First-principles data

## orthorhombic silver indium selenide AgIn3Se5 [C222, no. 21]
r2SCAN+rVV10 results
highest hole effective mass in any crystal direction: 8.74 m_e
separation ΔE between the top valence band and the next lower band at the hole band edge: 0.19 eV
smallest vertical gap to the next band up among states near the conduction band edge: 1.28 eV
closest approach in energy of the top valence band to the next lower band around the VBM: 0.10 eV
magnitude of the exchange splitting of the conduction band edge: 0.00 eV
energy separation between the VBM and the opposite-spin valence band edge: 0.00 eV

## orthorhombic Ge1 P2 [Pnma, no. 62], temperature: 300, bands: hse06, carriers: holes, doping: 19
phonons at Γ and the response to a field (r2SCAN) results
static dielectric constant used in AMSET: 9.0
effective polar-mode energy E_po: 36 meV

## RaPbW2O8 [I-4]
DFT (r2SCAN) results
density ρ: 7.79 g/cm3
signed distance to the hull of all other phases (positive above): 16 meV/atom
atomisation energy per atom: 6.02 eV per atom

## orthorhombic yttrium rhenium boride YReB4 [Cmmm, no. 65]
DFT (r2SCAN) results
density ρ: 8.51 g/cm3
atomisation energy per atom: 6.67 eV per atom
DOS(E_F): 0.302 per eV per atom

## BaPt2Sb2 [C2/m]
DFT (r2SCAN) results
fraction of incident solar radiation absorbed by a flat surface: 45 %
plasmonic quality factor −ε_1/ε_2 at 633 nm: 0.20
reflectivity at 633 nm: 49 %
visible light transmission (VLT) at 10 nm film thickness: 40 %
difference in %R between polarizations (λ = 633 nm): 5 points
middle principal plasma frequency normalised by the highest: 1

## orthorhombic scandium germanide ScGe2 [Cmcm, no. 63]
anisotropic Eliashberg theory in PBEsol results
T_c (aniso. Eliashberg): 0.6 K
lab value: superconducting temperature = 1.3 K

## hexagonal rubidium potassium selenide RbKSe2 [P-62m, no. 189]
hybrid DFT (HSE06) results
calculated bandgap energy: 1.85 eV

## monoclinic PdCu4Al2 intermetallic [C2/m, no. 12]
r2SCAN, for the best-conducting or the mean polarisation results
remark: above a zero of ε1 at 2.58 eV that is too damped to count
lowest plasmon resonance energy (max-conductivity or avg. polarization): 17.76 eV

## orthorhombic sodium oxide Na2O2 [Immm, no. 71]
HSE06, on the structure from r2SCAN+rVV10 results
ion-clamped dielectric constant from the HSE06 hybrid functional: 2.19

## monoclinic lithium copper oxide LiCuO2 [P2_1/c, no. 14], gap: HSE06, wavelength: 589, thickness: 500
r2SCAN+rVV10 results
calculated Kane parameter E_p for the transition across the lowest direct bandgap: 0.00 eV

## orthorhombic LiYCu2Al2 intermetallic [Cmmm, no. 65]
DFT (r2SCAN) results
density ρ: 4.70 g/cm3
signed distance to the hull of all other phases (positive above): 46 meV/atom
atomisation energy per atom: 3.80 eV per atom
DOS(E_F): 0.43 per eV per atom

## tetragonal O4 Pb1 Si1 [I4_1/amd, no. 141]
DFT (r2SCAN) results
E_f: -1.86 eV per atom

## monoclinic lithium cobalt fluoride LiCoF4 [P2_1/c, no. 14]
r2SCAN+U results
magnetization M: 0.00 μ_B/atom

## Pd3CuAl6 [P-3m1]
DFT (r2SCAN) results
E_f: -0.62 eV per atom

## orthorhombic barium lead chloride BaPbCl4 [Pmc2_1, no. 26]
hybrid DFT (HSE06) results
calculated bandgap energy: 4.71 eV

## LiIn3 [I4/mmm]
DFT (r2SCAN) results
energy width of the hyperbolic regime: 0.00 eV
L* value: 94
lowest principal plasma energy: 5.96 eV
plasmonic quality factor −ε_1/ε_2 at 250 nm: 2.83
visible light transmission (VLT) at 10 nm film thickness: 15 %
difference in %R between polarizations (λ = 250 nm): 0 points

## orthorhombic strontium gallium hafnium nitride SrGaHfN3 [Cmcm, no. 63]
r2SCAN+rVV10 results
E_f: -1.17 eV per atom

## fergusonite YNbO4 [C2/c, no. 15]
DFT (r2SCAN) results
remark: without LO-TO splitting
highest phonon wavenumber at q = 0 (without LO–TO splitting): 811 cm-1
lab value: highest zone-centre phonon = 832 cm⁻¹ (M fergusonite (monoclinic), Raman-active modes only, Raman spectroscopy)

## trigonal potassium gold telluride KAu3Te2 [P-3m1, no. 164]
r2SCAN+rVV10 results
volume per atom: 31.2 Å³/atom

## monoclinic sodium tin sulfide Na3SnS3 [C2/m, no. 12]
r2SCAN+rVV10 results
magnetization M: 0.00 μ_B/atom

## hexagonal sodium lead antimonide Na5Pb3Sb [P6_3/mcm, no. 193]
DFT (r2SCAN) results
magnetization M: 0.00 μ_B/atom

## rhombohedral B1 Be2 F2 Na1 O3 [R-3c, no. 167]
r2SCAN+rVV10 results
volume per atom: 9.4 Å³/atom
lab value: B1 Be2 F2 Na1 O3 (C2): volume = 10.66 Å³/atom (diffraction)

## hexagonal copper niobium selenide CuNbSe2 [P6_3mc, no. 186]
r2SCAN+rVV10 results
volume per atom: 18.6 Å³/atom

## tetragonal radium strontium antimonide RaSrSb [I4/mmm, no. 139]
DFT-PBEsol results
density ρ: 5.90 g/cm3
DOS(E_F): 0.38 per eV per atom

## trigonal potassium manganese indium arsenide KMnInAs2 [P3m1, no. 156]
DFT (r2SCAN) results
largest site-resolved magnetic moment: 4.20 μB
net magnetization: 0.00 T
energy advantage of parallel spin alignment over the best alternative arrangement: -96.5 meV per magnetic atom

## tetragonal lithium beryllium gallium sulfide LiBe2GaS4 [I-42m, no. 121]
DFT (r2SCAN) results
E_f: -1.16 eV per atom

## tetragonal barium gallium oxide BaGa2O4 [I-4, no. 82]
DFT (r2SCAN) results
volume per atom: 16.5 Å³/atom

## LuIrSn [P-62m]
r2SCAN+rVV10 results
E_f: -0.91 eV per atom

## SrCa2Cl6 [P-31m]
r2SCAN+rVV10 results
magnetization M: 0.00 μ_B/atom

## trigonal calcium thorium sulfide Ca2ThS3 [P-3m1, no. 164]
DFT (r2SCAN) results
E_f: -2.30 eV per atom

## hexagonal C1 Nb3 Re3 Si2 [P-62m, no. 189]
DFT (r2SCAN) results
magnetization M: 0.00 μ_B/atom

## trigonal calcium magnesium zinc arsenide CaMg3Zn2As4 [P-3m1, no. 164]
DFT (r2SCAN) results
E_f: -0.80 eV per atom